First-principles data

A gallium substitutional on zinc in monoclinic MgZnCl4 (C2/m) (25% Ga-doped) was studied in PBE+D3(BJ), where its unit-cell edge length a equals 11.89 angstrom, its b equals 3.611 angstrom, its lattice constant c equals 6.252 angstrom, its average distance from the impurity site to the 6 nearest atoms equals 2.593 angstrom and its volume change per atom equals 1.794 %.

A sulfur substitutional on bromine (site 2 of 4) in monoclinic HfZrBr8 (P2) (substituted fraction x = 1/32) was studied in PBE+D3(BJ), where its cell spin magnetic moment equals 1 μB and its largest local spin magnetic moment μ_spin equals 0.480 μB.

When the (110) surface of Pd (Fm-3m) is measured, the work function is 5.2 eV (single crystal, (110) face, photoemission). The (110) surface of Pd (palladium) (16.4-Å-thick slab) was studied in DFT (PBEsol), where its work function equals 4.97 eV.

The (100) surface of tetragonal PbBr2 (plumbous bromide) (P42/mnm) (14.1-Å-thick slab) was studied in HSE06@PBE (remark: doubtful: the step to a band edge, which was taken from another method's bands, may not hold here), where its E_vac − E_CBM equals 3.52 eV.

Within r2SCAN meta-GGA, rhombohedral W3CrMo2N6 (R3) (remark: doubtful: the cell and its end members may not have kept one structure) is found to have a ΔH_mix relative to WMoN2 (R3) and WCrN2 (R3) of 5.460 meV/atom.

Within PET-OMAD-S (machine-learned potential), tetragonal Si2GeC (P-4m2) is found to have a volume of 15.0 A^3/atom.

rhombohedral MgSnCTe (R3m) was studied in PET-OMat-S (machine-learned potential) (remark: without LO-TO splitting), where its maximum zone-center phonon frequency (no LO-TO splitting) equals 486 1/cm.

Within DFT (PBEsol), tetragonal CoNiSi4 (P4/nmm) is found to have a unit-cell edge length a of 3.773 angstrom, a lattice constant c of 10.74 angstrom, a ρ of 4.994 g/cm3, a ⟨d_NN⟩ of 2.297 angstrom and a minimum distance between any two atoms of 2.280 angstrom.

trigonal BaCa2Ta3O9 (P-3m1) was studied in DFT (PBEsol) (remark: doubtful: the cell and its end members may not have kept one structure), where its ΔH_mix relative to BaTaO3 (Pm-3m) and CaTaO3 (Pm-3m) equals 1.131 meV/atom.

orthorhombic In3AsSb2 (010) (Imm2) (20.3-Å-thick slab) was studied in DFT (PBEsol), where its E_vac − E_CBM equals 4.43 eV.

Within HSE06@PBE, a neutral Be vacancy in α-quartz BeF2 (P3121) (27-atom cell) is found to have a computed widest gap in the density of states around E_F of 6.611 eV, a computed energy gap between occupied and unoccupied states of 2.656 eV, a cell spin magnetic moment of 2 μB and a largest local spin magnetic moment μ_spin of 0.378 μB.

A nitrogen substitutional on sulfur in 1T-hafnium(IV) sulfide (doped at 1 in 18, biaxially strained by +1.6% in the (0001) plane) was studied in DFT (PBE) (remark: doubtful: it includes the strain energy of another functional's geometry), where its ΔE_sub equals 1.45 eV.

Within r2SCAN meta-GGA, IrPdGe2 (Pmc21) is found to have a unit-cell edge length a of 3.636 angstrom, a b of 6.265 angstrom, a lattice constant c of 5.576 angstrom, a ρ of 11.61 g/cm3, a ⟨d_NN⟩ of 2.473 angstrom and a minimum distance between any two atoms of 2.468 angstrom.

Measurements on PtSn4 (orthorhombic PtSn4, Ccce) find a work function of 4.7 eV (film, (010) face, photoemission secondary electron cut-off). orthorhombic PtSn4 (001) (Ccce) (12.8-Å-thick slab) was studied in DFT (PBE), where its work function equals 4.22 eV.

tetragonal Ti2AgCu (P4mm) was studied in DFT (PBE), where its near-Fermi-level density of states (DOS, window half-width ≈ 0.2 eV) equals 0.583 states/eV per atom and its average band velocity magnitude at E_F equals 3.728 10⁵ m/s.

Within DFT (PBEsol), trigonal LuYO3 (P3m1) is found to have a computed band gap E_g of 4.31 eV.

As measured, WSi2 (I4/mmm) has a work function of 4.7 eV (300 K). Within HSE06 hybrid DFT, hexagonal tungsten silicide (0001) (8.9-Å-thick slab) is found to have a work function of 4.29 eV.

Within DFT (PBEsol), rhombohedral La2CeIr9 (R3m) is found to have a formation energy of -0.49 eV atom⁻¹.

Within DFT (PBE), neutral hydrogen in an interstitial position in CuAu-ordered Ga2PAs (in-plane strain: +1% biaxial, plane: (001), cell size: 32 atoms, μ_i = μ_i(pure element)) is found to have a ΔE_f of 1.66 eV.

As measured, bulk CuInS2 (I-42d) has a band gap of 1.54 eV (direct). The (110) surface of roquesite (copper indium disulfide) (5.8-Å-thick slab) was studied in DFT (PBE), where its computed direct gap E_g,dir equals 0.950 eV.

orthorhombic IrNiSi2 (100) (Pmn21) (12.2-Å-thick slab) was studied in MACE-MPA-0 (machine-learned potential), where its specific surface energy equals 1.89 J/m2.

tetragonal La2NiS4 (100) (I4/mmm) (9.4-Å-thick slab) was studied in PW91, where its near-Fermi-level density of states (DOS, window half-width ≈ 0.2 eV) equals 0.469 states/eV per atom and its largest local spin magnetic moment μ_spin equals 0.988 μB.

A chlorine substitutional on oxygen in tetragonal scheelite bismuth vanadium tetraoxide (12.5% Cl-doped) was studied in r2SCAN meta-GGA, where its unit-cell edge length a equals 5.429 angstrom and its lattice constant c equals 12.10 angstrom.

Within PET-OMat-S (machine-learned potential), cubic Mn3Fe (Pm-3m) is found to have a formation energy of -0.03 eV atom⁻¹.

Experimentally, GaAs (cubic, F-43m) has an electron affinity of 4.07 eV. Within HSE06@PBE, the (10-10) surface of wurtzite GaAs (P63mc) (14.1 Å film) is found to have an E_vac − E_CBM of 3.99 eV.

monoclinic MnFeGaAs (P21) was studied in SevenNet-0 (machine-learned potential), where its volume equals 13.3 A^3/atom.

Neutral oxygen in an interstitial position in Ir (iridium) (27-site supercell) was studied in DFT (PBEsol), where its maximum host-atom displacement equals 0.236 angstrom.

orthorhombic HfTiSi2 (010) (Pmc21) (15.4-Å-thick slab) was studied in DFT (PBE), where its work function equals 3.93 eV.

delta′-dititanium nitride (101) (11.2-Å-thick slab) was studied in DFT (PBEsol), where its specific surface energy equals 2.67 J/m2.

The (100) surface of orthorhombic HfZrO4 (hafnium zirconate) (Pmmn) (5.4-Å-thick slab) was studied in DFT (PBE), where its E_vac − E_CBM equals 2.19 eV.

C substituting for N in Li2MnN2 (P-3m1) (6.25% C) was studied in DFT (PBEsol), where its cell spin magnetic moment equals 23 μB and its largest local spin magnetic moment μ_spin equals 2.458 μB.

A two-dimensional crystal of Al2TeSe was studied in HSE06@PBE, where its E_vac − E_CBM equals 3.40 eV.